DFT results

Q: What does LAK give for trigonal manganese(II) bromide (MnBr₂) in P-3m1?
A: The lattice parameter a is 3.924 Å and the unit-cell edge length c is 6.292 Å.
As measured, it has a = 3.869 Å (CdI2 type).

Q: What does PBE0, Reuss's bound, as under hydrostatic pressure give for monoclinic CuMnO₂ in C2/m?
A: The B0 is 103 GPa.
Experimentally, CuMnO2 (C2/m) has a bulk modulus of 116 GPa (monoclinic distorted delafossite, powder, synchrotron XRD in diamond anvil cell).